Experimentally, Ta2Cd2O7 (Fd-3m) has a band gap of 3.35 eV. At the HSE06@PBE level, pyrochlore Ta2Cd2O7 shows a calculated band gap Eg of 3.64 eV.
At the LAK level, ordered Sn0.25Si0.75O2 (space group C2) shows a calculated band gap Eg of 4.23 eV.
Experimentally, unstrained Bi2S3 (orthorhombic, Pnma) has a band gap of 1.3 eV. According to HSE03, the bismuth sulfide Bi2S3 (space group Pnma) (lattice fixed to that of Bi2Se3) has a calculated band gap Eg of 1.85 eV.
Experiment gives unstrained CsCu2Br3 (Cmcm) an optical gap of 3.89 eV (powder, photoluminescence excitation peak at room temperature). At the PBE0+D4 level, CsCu2Br3 (space group Cmcm) (-2.4% biaxial strain in the (001) plane) shows a calculated band gap Eg of 4.07 eV.
According to TPSS, ZrNbCN (space group R3m) has a calculated band gap Eg of 0.00 eV.
According to vdW-DF-cx, the cobalt palladium germanide CoPdGe2 (space group P21) (biaxially strained by -1% in the (001) plane) has a calculated band gap Eg of 0.00 eV.
At the r2SCAN+rVV10 level, InB5N3Sb3 (space group C2) shows a calculated band gap Eg of 0.56 eV.
According to PBEsol+D3(BJ), Zn2HgSeTe2 (space group P3m1) (biaxially strained by -3.6% in the (0001) plane) has a calculated band gap Eg of 0.00 eV.